Calculated properties

compound	symmetry	system	functional	remark	result	lab value
zinc-blende AlP	F-43m	-	PET-OMAD-S (machine-learned potential)	-	bulk modulus 83 GPa	bulk modulus 95 GPa
defect chalcopyrite HgIn2Te4	-	-	DFT-PBEsol	-	mean electron effective mass 0.05 electron masses	-
δ′-Ti2N	-	-	DFT-PBEsol	-	resistivity at 300 K 31.5 μΩ cm	-
half-Heusler LiAlSi	-	-	DFT-PBEsol	without LO-TO splitting	highest zone-center phonon frequency 372 cm⁻¹	-
Ru4AlSi3	No. 229	-	PET-OMAD-S (machine-learned potential)	-	elastic Debye temperature 520.8 K	-
L12 ScAl3	Pm-3m	-	DFT-PBEsol	-	density of states within about 0.4 eV of the Fermi level 0.329 states/eV per atom; shear modulus (Hill average) 75.44 GPa; Young's modulus (Hill average) 177.7 GPa; elastic constant C11 189.7 GPa; elastic constant C12 43.11 GPa; elastic constant C44 76.92 GPa	shear modulus 68 GPa, Young's modulus 166 GPa (295 K)
Si2CSn	No. 42	-	rev-vdW-DF2	-	bulk modulus 90 GPa	-
cubic perovskite KVF3	-	-	WC	not the ground state	net magnetic moment 0.60 μB per atom	-
CaCN2	No. 166	-0.75% (0001) biaxial strain	DFT-PBEsol	-	volume 14.1 Å³ per atom	unstrained CaCN2 (R-3m): volume 14.54 Å³/atom (diffraction)
AgAlO2	No. 194	under an applied pressure of 4 GPa	DFT-PBEsol	-	lowest optical phonon at the zone centre (negative if imaginary) 45.10 cm⁻¹; mean lattice thermal conductivity at 300 K 50.70 W/(m K); lattice thermal conductivity across the c axis at 300 K 55.25 W/(m K); lattice thermal conductivity along the c axis at 300 K 41.61 W/(m K); mean lattice thermal conductivity at 300 K with a single isotope of each element 51.37 W/(m K)	-
cubic Laves phase SrIr2	-	+3% (001) biaxial strain	DFT-PBE	-	density of states within about 0.2 eV of the Fermi level 1.075 states/eV per atom	-
ScGaN2	No. 156	-	B3LYP	-	calculated band gap 3.89 eV	-